First-principles data

PBE run on orthorhombic PtNi3Si4 (Pmc2_1), -2% uniaxial deformation along [100] finished: theoretical band-gap energy = 0.0 eV
PBEsol run on rhombohedral Cd2NF (R-3m), +0.5% uniaxial deformation along [0001] finished: theoretical band-gap energy = 0.0 eV [experimental value: unstrained Cd2NF (alloy, Fm-3m): optical gap = 2.48 eV (298 K, UV-vis diffuse reflectance)]